Computed values

Compound & Space group & Case & experiment & Theory & Average volume per atom [Å^3/atom] \\
\hline
NbWAl₁₀ & R-3, rhombohedral & -1% axial strain in the [0001] direction & - & DFT-PBEsol & 16 \\
SiSnO4 & Pmn21 & - & - & DFT-PBE & 10 \\
B1 lead telluride & - & P = 1 GPa & PbTe (Fm-3m) at ambient pressure: volume 33.73 Å³/atom (diffraction) & DFT (LDA) & 31 \\
Cd₄ZnO₅ & R-3m, rhombohedral & ε_biax = +0.8% in the (0001) plane & - & DFT-PBEsol & 12 \\
AlCo₆Ge₃Si₃ & P-6m2, hexagonal & P = 3 GPa & - & DFT-PBE & 12 \\
L11 PtCu & R-3m & - & - & DFT (LDA) & 13 \\
Ag₆GaBi & Pmm2, orthorhombic & - & - & DFT-PBE & 20 \\
Ba₂ZrTiO₆ & Fm-3m, cubic & P = 10 GPa & - & SevenNet-l3i5 (machine-learned potential) & 13 \\